Task: estimate the TASK result for chalcopyrite copper aluminum ditelluride (cell and ions relaxed in r2SCAN+rVV10).
Answer: calculated minimum direct band gap 2.33 eV
Experiment gives CuAlTe2 (I-42d) a band gap of 2.06 eV (approximate).

Task: estimate the rVV10 result for B3 beryllium telluride.
Answer: calculated minimum direct band gap 3.50 eV
When BeTe (F-43m) is measured, the smallest direct gap is 4.1 eV (zinc blende, 300 K, optical reflection).

Task: estimate the vdW-DF3-opt2 result for zirconium nickel tin half-Heusler.
Answer: calculated minimum direct band gap 0.88 eV
Experiment gives ZrNiSn (F-43m) a smallest direct gap of 1.0 eV (half-Heusler, single crystal, optical reflectivity with Kramers-Kronig analysis).

Q: What does HISS give for B2 cesium chloride (cell and ions relaxed in r2SCAN+rVV10)?
A: The calculated minimum direct band gap is 7.24 eV.
As measured, it has a band gap of 8.0 eV.

Task: estimate the SCAN result for BaMgF4 (barium magnesium fluoride) (Cmc2_1).
Answer: calculated minimum direct band gap 8.02 eV
In the lab, it shows an optical gap of 9.5 eV (absorption onset from transmission and excitation spectra).

Q: What does r2SCAN+rVV10, corrected for spin-orbit coupling give for phenacite-type lithium tungstate?
A: The calculated minimum direct band gap is 5.61 eV.

Task: estimate the B3LYP result for tetragonal zinc phosphide (using the r²SCAN-relaxed structure).
Answer: calculated minimum direct band gap 1.42 eV
As measured, it has a band gap of 1.5 eV (tetragonal, direct).

Q: What does G0W0@r2SCAN give for ZnMn2As2 (P-3m1) (using the r²SCAN-relaxed structure)?
A: The calculated minimum direct band gap is 1.04 eV.

Task: estimate the r2SCAN0 result for paramelaconite (Cu4O3) (using the r²SCAN-relaxed structure).
Answer: calculated minimum direct band gap 3.72 eV
In experiments on Cu4O3 (paramelaconite, I41/amd), the smallest direct gap is 1.37 eV (film, 300 K, UV-Vis-NIR transmission and reflectance).

Q: What does CAM-B3LYP give for cubic rubidium hexaiodotellurate (cell and ions relaxed in r2SCAN+rVV10)?
A: The calculated minimum direct band gap is 4.26 eV.

Task: estimate the BEEF-vdW result for cubic CaZrO3 (Pm-3m).
Answer: calculated minimum direct band gap 3.75 eV

Q: What does G0W0@HSE06 give for Pb3B3O10N (Pnma) (using the r²SCAN-relaxed structure)?
A: The calculated minimum direct band gap is 6.06 eV.